Calculated properties

Crystal	Space group	System	Theory	Remark	Result	experimental value
TaMoAs2I2	No. 8	under uniaxial strain of -2% in the [010] direction	PBE+D3(BJ)	-	computed E_gap 0.0 eV	-
Ta2MoHg	No. 225	under 8 GPa pressure	r²SCAN	-	frequency of the lowest Γ-point optical mode (negative values denote imaginary frequencies) 129.5 cm^-1	-
ZrMoSe4	No. 187	-	GFN1-xTB (tight binding)	doubtful: it relaxed to a cell whose proportions differ from the given one's by over 8%	elastic constant C33 68.48 GPa; elastic constant C44 3.60 GPa; Poisson's ratio (Hill) 0.349	-
rock-salt sodium fluoride	-	-	r²SCAN	-	V/N 12 Å^3/atom	volume = 12.49 Å³/atom (341 K, diffraction)